{"compound": "hcp Fe", "space_group": "P63/mmc", "method": "PET-OMat-S (machine-learned potential)", "average volume per atom [A^3/atom]": 10.2, "measured": "Fe (Im-3m): volume 11.77 Å³/atom (300 K, diffraction)"}